DFT results

Crystal & Space group & System & Theory & Remark & Calculated direct gap E$_g$,dir [eV] & measured \\
\hline
TaSbO5 & I4mm & at 4 GPa & HSE06@PBE & - & 3.983 & - \\
Ge1 Mg4 O8 Si1 & P3m1 & uniaxial strain ε = +1.6% along [0001] & PBE0@PBE & - & 6.454 & - \\
Be2ZnF6 & C222 & +2.4% biaxial strain in the (001) plane, other dimensions held & HSE06@PBE & - & 8.396 & - \\
empressite (AgTe) & - & - & HSE06@PBE & - & 0.788 & band gap = 0.73 eV (orthorhombic) \\
ordered Mg$_{0.5}$Zn$_{0.5}$O & P4/mmm & - & GW (G0W0@PBE) & - & 4.182 & Mg0.5Zn0.5O (alloy, P63mc): band gap = 4.5 eV (film) \\
Ge1 Te3 W1 & - & free-standing 2D crystal, fixed GeCrTe$_3$ cell & HSEsol & doubtful: the step to a band edge, which was taken from another method's bands, may not hold here & 0.305 & - \\
ordered ZnSe$_{0.5}$Te$_{0.5}$ & P3m1 & - & PBE0 & - & 1.815 & ZnSe0.5Te0.5 (alloy, F-43m): band gap = 2.3 eV \\
Al4 S2 Se1 Te1 & P3m1 & at p = 1.5 GPa & GW (G0W0@PBE) & - & 2.250 & - \\
As2 Ga2 Sr1 & P2$_1$/c & (001) in-plane biaxial strain of -3%, no out-of-plane cell relaxation & revPBE+D3(BJ) & doubtful: the k-points may have missed a band edge, or a crossing of bands & 1.369 & - \\
O1 Se1 Th1 & P4/nmm & fixed ThOTe cell & PBE0 & - & 2.670 & unstrained O1 Se1 Th1 (P4/nmm): band gap = 1.65 eV (single crystal, single-crystal optical absorption) \\
Cl1 Na1 & Fm$\bar{3}$m & fixed NaBr cell & PBE+D3 & - & 4.552 & unstrained Cl1 Na1 (Fm-3m): band gap = 8.75 eV \\
ordered Si$_{0.125}$Ge$_{0.875}$ & Amm2 & uniaxial strain ε = +1% along [010] & DFT-HSE06 & - & 0.435 & - \\
Al1 N1 & Fm$\bar{3}$m & - & GW (G0W0@PBE) & - & 7.127 & Al1 N1 (F-43m): smallest direct gap = 5.93 eV (film, spectroscopic ellipsometry) \\
Ge1 N4 Si2 & P2$_1$/m & (100) in-plane biaxial strain of +1%, no out-of-plane cell relaxation & DFT-PBEsol & - & 3.359 & - \\
CdI2 & - & sheet, +0.75% biaxial strain in its plane & DFT-HSE06 & - & 3.749 & - \\
Al1 Ga1 O6 Rb6 & Cm & - & DFT-PBE & - & 2.440 & - \\